First-principles data

Calculations on B2 RhAl (Pm-3m) (under 2.5 GPa pressure) with GGA-PBEsol yield a volume of 13 Å³/atom. With MACE-MPA-0 (machine-learned potential), we obtain for cubic CdCuGa4O8 (F-43m) a bulk modulus of 146 GPa. Calculations on trigonal FePtNi (P3m1) with EAM (force field) yield a shear modulus (Hill average) of 47.60 GPa, a Young's modulus (Hill average) of 130.6 GPa, an elastic constant C11 of 272.6 GPa, an elastic constant C12 of 147.2 GPa, an elastic constant C13 of 109.1 GPa and an elastic constant C33 of 261.2 GPa. With MACE-MPA-0 (machine-learned potential), we obtain for hexagonal AgBiO2 (P63/mmc) an energy of formation of -0.9 eV/atom. With LAK, we obtain for L12 Pt3Fe (Pm-3m) (remark: not the ground state) a volume of 15 Å³/atom. In experiments on Pt3Fe (Pm-3m), the volume is 14.42 Å³/atom (diffraction). With GW (G0W0 from LDA), we obtain for ZrSnO4 (Cmmm) (-3% biaxial strain in the (010) plane) a calculated smallest direct gap of 4.450 eV. Calculations on wurtzite BN (applied [1-100]–[11-20] shear of +3.38%) with PET-OMAD-S (machine-learned potential) yield an energy relative to the unstrained cell of 7.513 meV/atom and a shear stress of 12.18 GPa. Calculations on ScCu2InO4 (C2/m) (+1% uniaxial strain along [001]) with GGA-PBEsol (remark: doubtful) yield a hole mass (harmonic mean over directions) of 3.828 m_e. With PBE+U, we obtain for orthorhombic ordered Sr0.5Ca0.5Ni2O4 (Pmmn) a net moment of 0.3 μB/atom. Calculations on MoSn2 (I4/mmm) with r²SCAN yield a density of states at the Fermi level of 0.095 states/eV per atom. With SevenNet-l3i5+D3(BJ) (machine-learned potential), we obtain for hexagonal CdS (P63/mmc) a volume of 20 Å³/atom. Experimentally, CdS (F-43m) has a volume of 24.81 Å³/atom (diffraction). Calculations on FeCoPtNi (Pmmm) (-0.5% uniaxial strain along [010]) with EAM (force field) yield an energy relative to the unstrained cell of 0.055 meV/atom and a uniaxial stress, positive in tension of -0.306 GPa. With PBE+D3(BJ), we obtain for W2Mo2S7Se (Cm) (+1.2% biaxial strain in the (100) plane) a calculated band gap of 0.8 eV. With SevenNet-l3i5 (machine-learned potential), we obtain for cubic Rb2WCl6 (Fm-3m) a bulk modulus of 11 GPa. With MS2, we obtain for cubic TiSi2 (Fm-3m) a density of states within about 0.2 eV of the Fermi level of 0.767 states/eV per atom, a mean Fermi velocity of 4.833 10⁵ m/s, a spin polarisation near the Fermi level of 33.95 % and a largest spin moment on one atom of 0.415 μB. Calculations on trigonal MgGeN2 (P3m1) with mBJ (remark: doubtful) yield a hole mass (harmonic mean over directions) of 1.035 m_e. Calculations on MnFe2Al (I4/mmm) (+1.5% biaxial strain in the (100) plane) with GGA-PBE yield a largest spin moment on one atom of 2.151 μB. With revPBE, we obtain for Mn2FeCo (P4/mmm) (-2% uniaxial strain along [001]) a density of states at the Fermi level of 0.801 states/eV per atom, a mean Fermi velocity of 2.584 10⁵ m/s, a spin polarisation near the Fermi level of 79.50 %, a largest spin moment on one atom of 2.601 μB, an energy relative to the unstrained cell of 1.975 meV/atom and a uniaxial stress, positive in tension of -3.258 GPa. With rigid-ion Morse (force field), we obtain for orthorhombic ordered Ge0.5Si0.5O2 (Cmmm) (uniaxial strain ε = +1% along [010]) an energy relative to the unstrained cell of 1.275 meV/atom and a uniaxial stress, positive in tension of 4.572 GPa. Calculations on orthorhombic In2GaPAs2 (Imm2) with GGA-PBEsol (remark: without LO-TO splitting) yield a top optical phonon of 319 cm-1. Calculations on orthorhombic TiWAl2 (Pmmm) (applied [001]–[010] shear of +2.25%) with EAM (force field) yield an energy relative to the unstrained cell of 0.938 meV/atom and a shear stress of 0.769 GPa. Calculations on rhombohedral MgFeO3 (R-3) (uniaxial strain ε = -1% along [0001]) with LDA yield a density of states within about 0.2 eV of the Fermi level of 0.547 states/eV per atom, a spin polarisation near the Fermi level of -99.99 % and a largest spin moment on one atom of 1.656 μB. Calculations on monoclinic ordered Ta0.5Nb0.5VO5 (Pm) (-1.2% biaxial strain parallel to (100)) with r²SCAN (remark: without LO-TO splitting) yield a top optical phonon of 1019 cm-1. Calculations on K5Sr2Bi3 (I4/mmm) with r2SCAN+rVV10 (remark: doubtful: it includes the strain energy of another functional's geometry) yield an energy of formation of -0.7 eV/atom.